Computed values

MACE-MPA-0 (machine-learned potential) run on ordered Sn₀.₅Si₀.₅S₂ in P2 finished: V/N = 25.9 Å³/atom
DFT (LDA) run on cesium rubidium tin fluoride (CsRbSnF₆) in P3m1 finished: V/N = 16.6 Å³/atom
SCAN run on strontium calcium tin oxide (SrCaSn₂O₆) in Fm-3m finished: V/N = 13.2 Å³/atom
PET-OMat-S (machine-learned potential) run on Pb₄SnS₃Se₂ in I4mm, uniaxial [100] strain of +1% finished: V/N = 28.0 Å³/atom
rigid-ion Morse (force field) run on Mg₂SnSiO₆ in R3 finished: V/N = 10.3 Å³/atom
rev-vdW-DF2 run on tungsten rhenium sulfide (WReS₄) in P-6m2, at 2 GPa finished: V/N = 17.1 Å³/atom
DFT-PBE run on Mg₂HfGeO₆ in R3 finished: V/N = 10.8 Å³/atom
Stillinger-Weber (force field) run on ordered Hg₀.₅Zn₀.₅Se in P3m1, +1% isotropic strain within the (0001) plane finished: V/N = 25.6 Å³/atom
DFT-r2SCAN run on tantalum niobium tungsten arsenide (TaNbW₂As₈) in Cm finished: V/N = 17.6 Å³/atom
PET-OMat-S (machine-learned potential) run on CdSnPAs in R3m finished: V/N = 28.3 Å³/atom
DFT-PBEsol run on scheelite SrWO4 in I41/a, at 6 GPa finished: V/N = 13.5 Å³/atom
MACE-MPA-0 (machine-learned potential) run on lanthanum lead hafnium oxide (La₂PbHfO₆) in R-3, at 8 GPa finished: V/N = 15.4 Å³/atom
DFT-r2SCAN run on zinc-blende AlP in F-43m finished: V/N = 20.6 Å³/atom
DFT-PBE run on platinum silicide (Pt₂Si₃) in P6₃/mmc, -1.6% isotropic strain within the (0001) plane finished: V/N = 15.9 Å³/atom
MACE-MPA-0 (machine-learned potential) run on L12 PtCu₃, at 7.5 GPa finished: V/N = 12.4 Å³/atom
DFT-PBE run on Lu2InGaO6 in P-3m1 finished: V/N = 13.9 Å³/atom
DFT-PBE run on yttrium scandium nitride (Y₃Sc₄N₇) in R3m finished: V/N = 12.9 Å³/atom
MACE-MPA-0 (machine-learned potential) run on InGaP2 in Pmn21, -1.5% biaxial strain in the (001) plane finished: V/N = 23.4 Å³/atom
DFT-PBE run on LiYSeTe in P3m1 finished: V/N = 26.2 Å³/atom
DFT-PBEsol run on Al₄PAs₂Sb in Pm finished: V/N = 23.7 Å³/atom
GFN1-xTB (tight binding) run on zinc-blende InAs in F-43m, +1.5% biaxial strain in the (110) plane finished: V/N = 28.5 Å³/atom [experimental value: unstrained InAs (F-43m): volume = 27.79 Å³/atom (diffraction)]
r²SCAN+SOC run on NbZn2 in Fd-3m finished: V/N = 14.7 Å³/atom [experimental value: NbZn2 (P63/mmc): volume = 15.02 Å³/atom (diffraction)]
r²SCAN+rVV10 run on gold dioxide (AuO₂) in Cmcm finished: V/N = 13.0 Å³/atom
PET-OMat-S (machine-learned potential) run on L12 YPd3 in Pm-3m finished: V/N = 17.6 Å³/atom [experimental value: volume = 16.74 Å³/atom (diffraction)]
SevenNet-0 (machine-learned potential) run on Pb₂NCl in R-3m, at 1 GPa finished: V/N = 22.9 Å³/atom
DFT-PBE run on intermetallic Fe₅Co₂ in Fmmm, +1.2% isotropic strain within the (001) plane finished: V/N = 11.7 Å³/atom
DFT-r2SCAN run on titanium orthosilicate (TiSiO₄) in F-43m finished: V/N = 20.5 Å³/atom
PET-MAD-S 1.6 (machine-learned potential) run on aluminum zinc indium oxide (AlZnInO₄) in R3m finished: V/N = 11.2 Å³/atom
DFT-PBEsol run on HfGeSi₄N₈ in Pm finished: V/N = 11.8 Å³/atom
PET-MAD-S 1.6 (machine-learned potential) run on indium gallium aluminum nitride (InGaAl₄N₆) in Cm, -3% isotropic strain within the (010) plane finished: V/N = 10.9 Å³/atom
DFT-r2SCAN run on ordered In₀.₅Ga₀.₅Sb in P3m1 finished: V/N = 31.9 Å³/atom
DFT-PBEsol run on TiGeSiO₆ in P2, uniaxial [010] strain of -2% finished: V/N = 16.7 Å³/atom